Calculated properties

HSE06 hybrid DFT gives ordered In₀.₅Al₀.₅N (P3̄m1, #164) a theoretical band gap of 2.19 eV. When In0.5Al0.5N (alloy, wurtzite, P63mc) is measured, the optical gap is 2.56 eV (film, sputtered on sapphire, degenerate n-type 10^20-10^21 cm-3, Burstein-Moss shifted).
TM predicts that C₆H₈B₂O₄ (P1̄, #2) (remark: doubtful: it includes the strain energy of another functional's geometry) has a formation energy of -0.70 eV per atom.
mBEEF predicts that AgGdOSe (P4/nmm, #129) has a volume of 18.7 Å³ per atom.
EAM (force field) gives Ni₂Pt₂Pd₃Fe₃ (Pm, #6) (shear strain of +3.6% between the [100] and [010] directions) an energy relative to the unstrained cell of 4.001 meV/atom and a shear stress of 2.768 GPa.
r2SCAN meta-GGA predicts that BiSnCu₈Ba₄As₆ (I4̄2m, #121) has a formation energy of -0.55 eV per atom.
MACE-MPA-0 (machine-learned potential) gives Sr2LuFeO6 (Fm-3m) (+2% biaxial strain in the (001) plane) (remark: not the ground state) an energy relative to the unstrained cell of 7.532 meV/atom and a mean in-plane stress, positive in tension of 4.404 GPa.
HSE06+D3(BJ) predicts that SnHf₃S₅Se₃ (P3m1, #156) has a theoretical band gap of 1.21 eV.
HSE06 hybrid DFT gives Rb4HfSe4 (I-42m) (+2.25% biaxial strain in the (001) plane, other dimensions held) a theoretical smallest direct gap of 3.012 eV, an energy relative to the unstrained cell of 3.611 meV/atom and a mean in-plane stress, positive in tension of 0.492 GPa.
r2SCAN meta-GGA gives TiSiGe (P2/c, #13) (-4.5% (010) biaxial strain) a longest distance from Ti to its first shell of neighbours of 3.201 Å and a strain normal to the (010) plane of 1.534 %.
r2SCAN meta-GGA predicts that RuNb₃ (Pm3̄n, #223) (under uniaxial strain of -1% in the [111] direction) has a lattice constant a of 5.137 Å, a density of 9.304 g/cm³, a mean distance to the nearest neighbour of 2.641 Å, a shortest distance from Nb to its first shell of neighbours of 2.569 Å, a longest distance from Nb to its first shell of neighbours of 3.153 Å and a mean transverse strain of 0.382 %.
EAM (force field) gives Ta5Al (Cmmm) (remark: doubtful: it relaxed to a cell whose proportions differ from the given one's by over 8%) a volume of 18.2 Å³ per atom.
MACE-MPA-0 (machine-learned potential) gives La2FeAlO6 (C2/m) (+3% biaxial strain in the (001) plane) an energy relative to the unstrained cell of 19.55 meV/atom and a mean in-plane stress, positive in tension of 8.536 GPa.
SevenNet-0 (machine-learned potential) predicts that MgSc3O (Cmcm) (remark: doubtful: it relaxed to a cell whose proportions differ from the given one's by over 8%) has a shear modulus (Hill average) of 38.28 GPa, a Young's modulus (Hill average) of 100.9 GPa, an energy relative to the Pm-3m structure of 97.58 meV/atom, a Poisson's ratio (Hill average) of 0.317, a longitudinal speed of sound in a polycrystal of 6.636 km/s and a transverse speed of sound in a polycrystal of 3.433 km/s.
HSE06 hybrid DFT gives Co₃Pt₂Mn (C2/m, #12) a theoretical band gap of 0.00 eV.
GGA-PBEsol gives CrAu5 (C2/m) (+2% uniaxial strain along [001]) a density of states within about 0.4 eV of the Fermi level of 0.437 states/eV per atom, a largest spin moment on one atom of 3.540 μB, an energy relative to the unstrained cell of 2.396 meV/atom and a uniaxial stress, positive in tension of 2.411 GPa.
HSE06+D3 gives WS₂ (tungsten disulphide) (P6̄m2, #187) (-0.75% (0001) biaxial strain) a volume of 18.2 Å³ per atom. As measured, unstrained WS2 (R3m) has a volume of 17.74 Å³/atom (diffraction).
MN15-L gives HfZrMoS6 (P312) a theoretical band gap of 0.00 eV.
DFT-LDA gives MgTe (F-43m) (-1.5% uniaxial strain along [111]) an onset of strong absorption (10 per μm) of 3.444 eV, a reflectance at 589 nm of 22.07 %, a refractive index at 589 nm of 2.772, an extinction coefficient at 589 nm of 0.000, a refractive index at 193 nm of 1.428 and an extinction coefficient at 193 nm of 2.534.
HSE06 hybrid DFT gives TiCoCuAl (F-43m) a volume of 12.7 Å³ per atom.
HSE06 hybrid DFT predicts that Mg₅SnSe₄Te₂ (P3m1, #156) has a formation energy of -1.06 eV per atom.
r2SCAN meta-GGA predicts that Cd₂SnPb₃Se₆ (P3̄m1, #164) has a volume of 26.9 Å³ per atom.
rVV10 predicts that C₁₀H₁₆O₅ (P1, #1) has a lattice constant a of 5.884 Å, a lattice constant b of 6.716 Å, a lattice constant c of 7.192 Å, a density of 1.430 g/cm³, a mean distance to the nearest neighbour of 1.146 Å and a shortest distance from H to its first shell of neighbours of 0.989 Å.
r2SCAN meta-GGA predicts that InPt₄Ce (F4̄3m, #216) (-1% (001) biaxial strain) (remark: doubtful: the average over energy may be far from the value at the Fermi level itself, and can even change the other way) has a density of states within about 0.2 eV of the Fermi level of 0.741 states/eV per atom.
GW (G0W0@r2SCAN) gives ordered Mg₀.₅Cd₀.₂₅Zn₀.₂₅S (P3m1, #156) ((0001) in-plane biaxial strain of +2.4%, no out-of-plane cell relaxation) a theoretical smallest direct gap of 3.245 eV.
PBEsol+DMFT predicts that L12 GaFe₃ (Pm3̄m, #221) (under uniaxial strain of -1.5% in the [111] direction) has a largest lasting moment of a d shell in the paramagnet of 1.627 μB and a largest instantaneous moment of a d shell of 2.241 μB.
r2SCAN+D3(BJ) gives CS14 (R-3m) (+1.5% biaxial strain in the (0001) plane) a mean electron effective mass of 0.58 electron masses.
PBEsol+DMFT predicts that ZnFeMn₂C (P4/mmm, #123) has a largest lasting moment of a d shell in the paramagnet of 1.937 μB and a largest instantaneous moment of a d shell of 2.607 μB.
PET-MAD-S 1.6 (machine-learned potential) gives Al₂InMg₂ (P2/m, #10) a lowest optical phonon at the zone centre (negative if imaginary) of 67.38 cm⁻¹.
HSE06 hybrid DFT gives CuAu-ordered CuInS2 (P-4m2) (+1% uniaxial strain along [110], other dimensions held) an onset of strong absorption (10 per μm) of 2.854 eV, a reflectance at 589 nm of 20.09 %, a refractive index at 589 nm of 2.610, an extinction coefficient at 589 nm of 0.177, a refractive index at 193 nm of 2.418 and an extinction coefficient at 193 nm of 1.413. Experimentally, unstrained CuInS2 (chalcopyrite, I-42d) has a refractive index of 2.6.
r2SCAN+rVV10 gives HNiTe₂ (Pmn2₁, #31) (remark: doubtful: two programs disagree under rev-vdW-DF2) a lattice constant b of 8.130 Å.
r2SCAN meta-GGA gives Ag2GeSSe2 (Cmc21) (-1.2% biaxial strain in the (001) plane) a volume of 24.1 Å³ per atom.
TM predicts that HgAgCr₄Se₈ (F4̄3m, #216) (parallel spin alignment) has a net magnetic moment of 0.80 μB per atom.